{"formula": "SnNiPa", "sg": "Pnma", "xc": "r²SCAN", "density [g/cm3]": 11.02, "energy above the lowest-energy combination of other phases [meV/atom]": 123, "atomisation energy per atom [eV/atom]": 5.13}
{"formula": "ZrNBr", "sg": "P4/nmm", "xc": "derived from perturbation theory for the dielectric response (r2SCAN)", "greatest of the three principal refractive indices": 2.61, "largest principal component of the Born dynamical charge on zirconium [e]": 6.42}
{"formula": "Be3TaB", "sg": "Pm-3m", "xc": "r²SCAN", "formation energy from the elements [eV/atom]": 0.43}
{"formula": "Hf2PdSe6", "sg": "C2/m", "xc": "r2SCAN+rVV10", "transport spin polarisation P_t (negative for minority spin) [%]": 0.0, "root-mean-square band velocity at E_F [10⁵ m/s]": 3.32, "min. plasma freq. over all directions [eV]": 0.47, "ρλ [10⁻¹⁶ Ω m²]": 35.1, "best-axis ρλ product [10⁻¹⁶ Ω m²]": 17.5, "ρ_0λ along the worst transport axis [10⁻¹⁶ Ω m²]": 435.6}
{"formula": "HfNCl", "sg": "R-3m", "xc": "HSE06", "computed minimum direct band gap [eV]": 3.64, "measured": "smallest direct gap = 4.0 eV (powder, optical spectroscopy)"}
{"formula": "ZrTbS2", "sg": "R-3m", "xc": "r²SCAN", "remark": "4f moments left out", "net spin moment [μB/atom]": 0.00}
{"formula": "Pt3Mg2O8", "sg": "R-3m", "xc": "r²SCAN", "average volume per atom [Å^3/atom]": 11.8}
{"formula": "NiYBN", "sg": "P4/nmm", "xc": "r2SCAN, from the optical spectrum", "Drude plasma frequency [eV]": 4.39}
{"formula": "half-Heusler SnPtTh", "xc": "r²SCAN", "computed minimum direct band gap [eV]": 0.88}
{"formula": "PdY2BaO5", "sg": "P4/mbm", "xc": "r²SCAN", "net spin moment [μB/atom]": 0.00}
{"formula": "LiSiC", "sg": "P-3m1", "xc": "r2SCAN+rVV10", "average volume per atom [Å^3/atom]": 12.4}
{"formula": "OsY3", "sg": "Pnma", "xc": "r²SCAN", "formation energy from the elements [eV/atom]": -0.24}